Calculated properties

At the PBEsol level, Mg2Cd3Se2Te3 [Imm2] (at 2 GPa) (remark: without LO-TO splitting) shows a top zone-centre optical mode of 301 cm-1. At the HSE06 level, Co₃PtN (cobalt platinum nitride) [Pm-3m] (-1% (001) biaxial strain) shows a lowest zone-centre optic mode frequency (negative when imaginary) of 139.7 cm-1. At the r2SCAN+D3(BJ) level, β-B₂O₃ shows a static dielectric constant κ of 6.2. In the lab, B2O3 (amorphous) shows a static permittivity of 3.2 (trace sodium oxide impurity). According to PBEsol, Ba₂Ca₂O₂SeTe [P3m1] has a static dielectric constant κ of 11.1. According to HSE06, Rb₂YScS₄ (rubidium yttrium scandium sulfide) [P2/m] has a calculated band-gap energy of 2.99 eV. According to EAM (force field), Pt₅Au intermetallic [P4/mmm] (pressurized to 10 GPa) has a V/N of 15.4 Å3/atom. At the PBEsol level, TiSiC₂ [R3m] (-1% uniaxial strain parallel to [0001]) shows an energy difference ΔE with respect to the unstrained lattice of 1.250 meV per atom and a uniaxial stress σ (positive in tension) of -3.278 GPa. At the r2SCAN-L level, Pd3In [Pmmn] shows an E_form of -0.46 eV/atom. In the lab, Pd3In (I4/mmm) shows a formation enthalpy of -212.6 kJ/mol (powder, 320 K, liquid-tin solution calorimetry). At the r2SCAN level, Si₄Ge₃C [Cm] shows a V/N of 18.2 Å3/atom. According to HSE06, LaTi₂Ir₂ intermetallic [I4/mmm] (remark: without LO-TO splitting) has a top zone-centre optical mode of 279 cm-1. According to rSCAN, Hf₂TiGeC₄ [P3m1] (remark: doubtful: the cell isn't fully relaxed) has an E_form of -0.21 eV/atom. At the PBEsol level, ThSi2-type YSi₂ (+3% strain along [100], no Poisson relaxation) shows a density of states within about 0.2 eV of the Fermi energy of 0.427 states/eV per atom, an energy difference ΔE with respect to the unstrained lattice of 5.692 meV per atom and a uniaxial stress σ (positive in tension) of 3.361 GPa. At the HSE06 level, CdZrSeO6 [P312] shows a calculated band-gap energy of 3.12 eV. According to r2SCAN, IrPtGe [F-43m] has a calculated band-gap energy of 0.00 eV. At the PBEsol level, L21 Rh₂CuSn shows an E_form of -0.36 eV/atom. At the PBEsol level, ZnAl₂SnN₄ (zinc aluminum tin nitride) [I-4] shows a V/N of 11.8 Å3/atom.